crystal & space group & observed & functional & volume per atom [Å^3/atom] \\
\hline
NaSc(SeO3)2 & Pnma, No. 62 & volume = 14.24 Å³/atom (298 K, diffraction) & r2SCAN & 14.3 \\
CsAg5Te3 (cesium silver telluride) & P42/mnm, No. 136 & volume = 27.51 Å³/atom (diffraction) & PBEsol & 26.2 \\